Simulation summary

| formula | symmetry | system | lab value | theory | remark | result |
|---|---|---|---|---|---|---|
| InGa2Al2P5 | Imm2 | - | - | DFT (PBE) | - | crystal density 3.516 g cm⁻³; avg. NN distance rNN 2.397 angstrom; lattice parameter a 3.952 angstrom; b lattice parameter 19.76 angstrom; lattice parameter c 5.601 angstrom; average of the 4 shortest interatomic distances from the P site 2.424 angstrom |
| Ag2Nb8O21 | C2/m | - | - | DFT (r2SCAN) | - | crystal density 6.112 g cm⁻³; avg. NN distance rNN 1.969 angstrom; lattice parameter a 10.60 angstrom; b lattice parameter 6.508 angstrom; lattice parameter c 10.35 angstrom; β angle of the conventional unit cell 100.0 degrees |
| Ti4C3N | Pm-3m | - | - | DFT (PBEsol) | - | crystal density 5.154 g cm⁻³; avg. NN distance rNN 2.135 angstrom; lattice parameter a 4.269 angstrom; average of the 6 shortest interatomic distances from the Ti site 2.135 angstrom |
| InI | F-43m | - | InI (orthorhombic, Cmcm): density 5.32 g/cm³ (298 K) | DFT (r2SCAN) | - | crystal density 3.334 g cm⁻³; avg. NN distance rNN 3.394 angstrom; lattice parameter a 7.838 angstrom; smallest separation between any indium atom and another atom 3.394 angstrom |
| CoNi3Si8 | Pm-3m | biaxial ε∥ = -0.5%, (001) plane | - | DFT (PBE) | - | crystal density 4.850 g cm⁻³; avg. NN distance rNN 2.326 angstrom; shortest Si nearest-neighbour distance 2.320 angstrom; longest Si–X distance (X = first-shell neighbor) 2.344 angstrom; (001) out-of-plane strain 0.550 % |
| GaScAl2O6 | Pmma | Pmma atomic arrangement with 33% mixed pairs | - | DFT (r2SCAN) | - | crystal density 4.696 g cm⁻³; avg. NN distance rNN 1.876 angstrom; lattice parameter a 5.158 angstrom; b lattice parameter 7.479 angstrom; lattice parameter c 4.852 angstrom |
| BaAuTeF | P4/nmm | - | - | DFT (PBEsol) | - | crystal density 8.565 g cm⁻³; avg. NN distance rNN 2.743 angstrom; lattice parameter a 4.525 angstrom; lattice parameter c 9.107 angstrom; average of the 4 shortest interatomic distances from the Au site 2.829 angstrom |
| BaSrZrSnO6 | Pmmm | - | - | DFT (LDA) | - | crystal density 6.411 g cm⁻³; avg. NN distance rNN 2.210 angstrom; lattice parameter a 4.114 angstrom; b lattice parameter 5.774 angstrom; lattice parameter c 5.789 angstrom; average of the 6 shortest interatomic distances from the Sn site 2.041 angstrom |
| MoNiGe4 | R-3m | - | - | DFT (r2SCAN) | - | crystal density 7.518 g cm⁻³; avg. NN distance rNN 2.470 angstrom; lattice parameter a 3.877 angstrom; lattice parameter c 22.66 angstrom; average of the 8 shortest interatomic distances from the Mo site 2.654 angstrom |
| Cu2InGaSe4 | Fmm2 | - | - | DFT (PBE) | - | crystal density 5.419 g cm⁻³; avg. NN distance rNN 2.470 angstrom |
| ordered AlP0.5Sb0.5 | P-4m2 | - | - | DFT (PBE) | - | crystal density 3.406 g cm⁻³; avg. NN distance rNN 2.494 angstrom; lattice parameter a 4.142 angstrom; lattice parameter c 5.872 angstrom; average of the 4 shortest interatomic distances from the Al site 2.542 angstrom |
| Pb2Sb2Te5 | Cm | - | - | DFT (PBEsol) | - | crystal density 7.114 g cm⁻³; avg. NN distance rNN 2.997 angstrom; lattice parameter a 13.87 angstrom; b lattice parameter 6.236 angstrom; lattice parameter c 9.796 angstrom; β angle of the conventional unit cell 134.4 degrees |
| beta-MoB | Cmcm | - | density 8.4 g/cm³ (β), a = 3.142, b = 8.496, c = 3.072 Å (on the paper's own axes) | DFT (PBEsol) | - | crystal density 8.725 g cm⁻³; avg. NN distance rNN 2.073 angstrom; lattice parameter a 3.131 angstrom; b lattice parameter 8.458 angstrom; lattice parameter c 3.069 angstrom; average of the 7 shortest interatomic distances from the Mo site 2.342 angstrom |
| LuGaYN3 | Imm2 | - | - | DFT (PBE) | - | crystal density 8.095 g cm⁻³; avg. NN distance rNN 2.268 angstrom; lattice parameter a 3.297 angstrom; b lattice parameter 4.791 angstrom; lattice parameter c 9.756 angstrom; average of the 6 shortest interatomic distances from the Y site 2.382 angstrom |
| Mg4SSe2Te | Pmm2 | - | - | DFT (PBEsol) | - | crystal density 3.212 g cm⁻³; avg. NN distance rNN 2.562 angstrom; lattice parameter a 4.254 angstrom; b lattice parameter 4.256 angstrom; lattice parameter c 11.85 angstrom; average of the 4 shortest interatomic distances from the Mg site 2.595 angstrom |
| Mn6PbGaC2 | P4/mmm | - | - | DFT (PBE) | - | crystal density 8.857 g cm⁻³; avg. NN distance rNN 2.096 angstrom; lattice parameter a 3.874 angstrom; lattice parameter c 7.878 angstrom; average of the 12 shortest interatomic distances from the Pb site 2.841 angstrom |
| Fe2PtPd | P4/mmm | - | - | DFT (PBE) | - | crystal density 12.33 g cm⁻³; avg. NN distance rNN 2.689 angstrom; lattice parameter a 2.720 angstrom; lattice parameter c 7.525 angstrom; average of the 12 shortest interatomic distances from the Pt site 2.699 angstrom |
| ordered PtS1.5Se0.5 | P3m1 | - | - | rVV10 | - | crystal density 7.913 g cm⁻³; avg. NN distance rNN 2.463 angstrom; lattice parameter a 3.672 angstrom; lattice parameter c 10.16 angstrom; average of the 6 shortest interatomic distances from the Pt site 2.469 angstrom |
| TaWTi | P3m1 | - | - | DFT (PBE) | - | crystal density 13.01 g cm⁻³; avg. NN distance rNN 2.706 angstrom; lattice parameter a 3.073 angstrom; lattice parameter c 6.442 angstrom; average of the 12 shortest interatomic distances from the Ti site 2.947 angstrom |
| InTeI | P21/c | - | density 5.07 g/cm³ (monoclinic, experimental density, not X-ray), a = 8.076, b = 7.731, c = 8.407 Å (on the paper's own axes) | PBE+D3(BJ) | - | crystal density 5.842 g cm⁻³; avg. NN distance rNN 2.890 angstrom; lattice parameter a 7.465 angstrom; b lattice parameter 8.115 angstrom; lattice parameter c 7.608 angstrom; β angle of the conventional unit cell 114.3 degrees |
| CdZnSeTe | P3m1 | - | - | DFT (PBEsol) | - | crystal density 5.681 g cm⁻³; avg. NN distance rNN 2.540 angstrom; lattice parameter a 4.292 angstrom; lattice parameter c 7.040 angstrom; average of the 4 shortest interatomic distances from the Cd site 2.681 angstrom |
| CdCo3O4 | Pm-3m | - | - | DFT (PBEsol) | not the ground state | crystal density 7.119 g cm⁻³; avg. NN distance rNN 2.176 angstrom; lattice parameter a 4.351 angstrom; average of the 6 shortest interatomic distances from the Co site 2.176 angstrom |
| Pb3ZrSn2O9 | P4/mmm | - | - | DFT (r2SCAN) | - | crystal density 8.730 g cm⁻³; avg. NN distance rNN 2.212 angstrom; lattice parameter a 4.118 angstrom; lattice parameter c 12.28 angstrom; average of the 6 shortest interatomic distances from the Sn site 2.048 angstrom |
| ZrSi3C4 | R3m | - | - | DFT (PBEsol) | - | crystal density 3.967 g cm⁻³; avg. NN distance rNN 1.924 angstrom; lattice parameter a 3.176 angstrom; lattice parameter c 32.13 angstrom; average of the 4 shortest interatomic distances from the Zr site 2.126 angstrom |
| SnZr2WSe8 | P3m1 | - | - | rev-vdW-DF2 | - | crystal density 6.408 g cm⁻³; avg. NN distance rNN 2.669 angstrom; lattice parameter a 3.695 angstrom; lattice parameter c 24.47 angstrom; average of the 3 shortest interatomic distances from the Se site 2.670 angstrom |
| Pb5SSe2Te2 | Imm2 | - | - | DFT (PBEsol) | - | crystal density 8.231 g cm⁻³; avg. NN distance rNN 3.042 angstrom; lattice parameter a 4.377 angstrom; b lattice parameter 6.231 angstrom; lattice parameter c 21.91 angstrom; average of the 6 shortest interatomic distances from the Pb site 3.107 angstrom |
| CuScSn2O6 | R3 | - | - | DFT (PBE) | - | crystal density 5.856 g cm⁻³; avg. NN distance rNN 2.061 angstrom; lattice parameter a 5.411 angstrom; lattice parameter c 14.83 angstrom; average of the 6 shortest interatomic distances from the Sc site 2.171 angstrom |
| TlRbNiF4 | I4mm | - | - | DFT (PBEsol) | - | crystal density 6.231 g cm⁻³; avg. NN distance rNN 2.233 angstrom; lattice parameter a 4.058 angstrom; lattice parameter c 13.74 angstrom; average of the 9 shortest interatomic distances from the Rb site 2.880 angstrom |
| La2RuMnO6 | Fm-3m | - | - | DFT (LDA) | - | crystal density 7.810 g cm⁻³; avg. NN distance rNN 2.043 angstrom; lattice parameter a 7.666 angstrom; average of the 6 shortest interatomic distances from the Ru site 1.971 angstrom |
| Al | Fmmm | - | Al (Fm-3m): density 2707 kg/m³ (293 K) | DFT (PBEsol) | - | crystal density 2.456 g cm⁻³; avg. NN distance rNN 2.676 angstrom; lattice parameter a 3.925 angstrom; b lattice parameter 3.954 angstrom; lattice parameter c 9.403 angstrom; average of the 7 shortest interatomic distances from the Al site 2.780 angstrom |
| Fe2AlO4 | Imma | - | - | DFT (r2SCAN) | not the ground state | crystal density 4.732 g cm⁻³; avg. NN distance rNN 1.933 angstrom; lattice parameter a 5.791 angstrom; b lattice parameter 5.794 angstrom; lattice parameter c 8.477 angstrom; average Fe-site bond length (first coordination sphere) 2.013 angstrom |
| CuMn2O3 | I4/mmm | - | - | DFT (PBE) | - | crystal density 5.920 g cm⁻³; avg. NN distance rNN 2.121 angstrom; lattice parameter a 3.082 angstrom; lattice parameter c 13.08 angstrom; average of the 6 shortest interatomic distances from the Mn site 2.166 angstrom |